Calculated properties

Ca4Nb2O9 (space group P63/m) | HSE | density: 3.897 g/cm³ | mean distance to the nearest neighbour: 2.044 Å | lattice constant a: 5.654 Å | lattice constant c: 15.09 Å | mean distance from the Ca site to its first shell of neighbours: 2.567 Å
B2Ba2MgO6 (space group R-3m, no. 166) | MACE-MPA-0+D3(BJ) (machine-learned potential) | volume: 12.7 Å³/atom; vs measured: volume 12.38 Å³/atom (diffraction)
HfPTi (space group P-62m, no. 189) | PET-MAD-S 1.6 (machine-learned potential) | volume: 16.1 Å³/atom
Ba2BiLaO6 (space group R-3, no. 148) | r²SCAN (remark: without LO-TO splitting) | highest zone-center phonon frequency: 647 cm-1